Calculated properties

| Crystal | Symmetry | measured | Method | Formation energy [eV per atom] |
|---|---|---|---|---|
| Rb2LiNiF6 | C2/m | - | r²SCAN+U | -2.6 |
| lanthanum dititanate | Cmc2_1, orthorhombic | - | DFT-r2SCAN | -3.6 |
| KMn2O(BO3) | C2 | - | r²SCAN+U | -2.1 |
| LiMnP2O7 | P21 | - | r²SCAN+U | -2.4 |
| KSiBO4 | Cm, monoclinic | - | DFT-HSE06 | -2.6 |
| LiTiOF3 | P2_1, monoclinic | - | DFT-r2SCAN | -3.5 |
| La2NiCoO6 | P2_1/c, monoclinic | - | DFT-r2SCAN | -2.5 |
| LiTlCdCl4 | Cmc2_1, orthorhombic | - | DFT-r2SCAN | -1.5 |
| Sr2ScAlO5 | Ima2, orthorhombic | - | DFT-r2SCAN | -3.4 |
| Y4NiGa12 | Im-3m, cubic | - | DFT-r2SCAN | -0.6 |
| TeO2 | P-421m | TeO2 (P43212): formation enthalpy = -322.7 kJ/mol, or -1.115 eV/atom (298.15 K) | r²SCAN+D4 | -1.1 |
| LaCo2Ir3 | P6/mmm, hexagonal | - | DFT-PBE | -0.3 |
| cobalt aluminate spinel | - | formation enthalpy = -1948.9 kJ/mol (298 K) | DFT-r2SCAN | -2.7 |
| VN2H2 | P-3m1, trigonal | - | DFT-r2SCAN | -0.6 |
| CsLiCdTe2 | I-4m2, tetragonal | - | DFT-r2SCAN | -1.1 |
| Mg12Mn2GeO16 | I4/mmm, tetragonal | - | r²SCAN+U | -2.8 |
| KVMoF6 | Ima2, orthorhombic | - | r²SCAN+U | -2.9 |
| PaAg2 | R-3m, rhombohedral | - | optB86b-vdW | 0.1 |
| Tl2Cd2Te3 | Cmc2_1, orthorhombic | - | r²SCAN+rVV10 | -0.4 |
| SrGdBi | I4/mmm | - | r²SCAN+rVV10 | -0.9 |
| Rb17Gd5O16 | P-1 | - | DFT-r2SCAN | -2.0 |
| Lu2Fe2Ga11 | P4/mmm | - | DFT-r2SCAN | -0.2 |
| Li2CuP | P6_3/mmc, hexagonal | - | DFT-PBE | -0.6 |
| LuBr2Cl | C2/m, monoclinic | - | HSE06+D3 | -2.2 |
| SrMn2As2 | P-3m1, trigonal | - | r²SCAN+rVV10 | -0.9 |
| Li2MgGe | P6_3/mmc, hexagonal | - | DFT-PBE | -0.3 |
| TiV2O4 | Cmmm, orthorhombic | - | DFT-r2SCAN | -2.7 |
| BaNi(TeO3)2 | P-3, trigonal | - | r²SCAN+U | -1.4 |
| Na2SrP4O12 | P4/nbm, tetragonal | - | DFT-r2SCAN | -2.6 |
| gamma-chromium oxyhydroxide | Cmc2_1, orthorhombic | Cr2O3(H2O) (phase not stated): formation enthalpy = -360 kcal/mol (298 K) | r²SCAN+U+rVV10 | -1.9 |
| AuCdSn3 | R-3m, rhombohedral | - | DFT-PBEsol | -0.1 |
| Tl3YI6 | R3 | - | r²SCAN+rVV10 | -1.0 |